Computed values

Bi₂Se₃/HfSeS heterobilayer
functional: HSE06 with r2SCAN's spin-orbit shift
calculated energy gap of HfSeS: 1.41 eV
calculated energy gap of Bi₂Se₃: 0.915 eV

Im-3m Ta(110) on Cmcm NaAlF4(010)
functional: r2SCAN+rVV10
shortest distance across the interface: 2.82 Å
interface dipole: 1.79 eV

Fm-3m Pt(111) on Cmc21 Zn2PN3(100)
functional: r2SCAN+rVV10
remark: this method failed a lab check: work of separation
work of separation per unit area: 2.09 J/m²

tetragonal HfO₂(100) deposited on cubic VFeSb(110), lattice match 2
functional: r2SCAN+rVV10 with HSE06 band edges
valence band step from VFeSb to HfO₂: -3.56 eV
conduction band step from VFeSb to HfO₂: 1.30 eV

cubic HoS(100)/cubic MgO(100) junction
functional: r2SCAN+rVV10
remark: this method failed a lab check: work of separation
work of separation per unit area: 0.520 J/m²

Immm Na2PtO2(001) on F-43m ZnS(110)
functional: r2SCAN+rVV10
work of separation per unit area: 0.336 J/m²
shortest distance across the interface: 3.04 Å
interface dipole: -0.734 eV

cubic GdSb(100)/trigonal HfS₂(0001) junction
functional: r2SCAN+rVV10
shortest distance across the interface: 3.01 Å
interface dipole: -1.09 eV

rhombohedral BaTiO₃(112̄0) deposited on tetragonal ZnGeAs₂(101), lattice match 2
functional: r2SCAN+rVV10 with HSE06 band edges
valence band step from ZnGeAs₂ to BaTiO₃: -3.20 eV
conduction band step from ZnGeAs₂ to BaTiO₃: -0.555 eV

cubic GaAs(100) deposited on orthorhombic CaSnO₃(010), lattice match 3
functional: r2SCAN+rVV10 with HSE06 band edges
valence band step from CaSnO₃ to GaAs: 2.92 eV
conduction band step from CaSnO₃ to GaAs: 0.0206 eV

rhombohedral LaCuO₃(011̄2)/tetragonal ZrH₂(101) junction, lattice match 2
functional: r2SCAN+rVV10
work of separation per unit area: 6.86 J/m²
shortest distance across the interface: 1.92 Å
CPD: 2.55 eV

cubic Pd(100)/cubic BN(110) Schottky contact
functional: r2SCAN+rVV10 with HSE06 band edges
remark: this method failed a lab check: a barrier's change between two metals on one substrate
n-type Schottky barrier height: 3.19 eV
p-type Schottky barrier height: 2.60 eV

cubic Al(111)/orthorhombic FeSi₂(110) junction
functional: r2SCAN+rVV10
remark: this method failed a lab check: work of separation
work of separation per unit area: 2.32 J/m²

TaN(101̄0) (P6̄m2)/tetragonal TaRu(101) junction, lattice match 3
functional: r2SCAN+rVV10
work of separation per unit area: 3.20 J/m²
shortest distance across the interface: 2.03 Å
CPD: 0.831 eV

GaSb/In0.375Ga0.625As0.5Sb0.5 on GaSb(001)
functional: HSE06 + SOC
conduction band step from GaSb to In₀.₃₇₅Ga₀.₆₂₅As₀.₅Sb₀.₅: -0.515 eV
valence band step from In₀.₃₇₅Ga₀.₆₂₅As₀.₅Sb₀.₅ to GaSb: 0.179 eV
calculated energy gap of GaSb: 0.589 eV
calculated energy gap of In₀.₃₇₅Ga₀.₆₂₅As₀.₅Sb₀.₅: 0.253 eV

RbOs₂O₆ beta-pyrochlore
functional: r2SCAN meta-GGA
average volume per atom: 14.4 Å³ per atom
measured: volume = 14.37 Å³/atom (300 K, diffraction)

P213 CoSi(110) on C2/m Ga4GeO8(001)
functional: r2SCAN+rVV10
remark: this method failed a lab check: work of separation
work of separation per unit area: 1.91 J/m²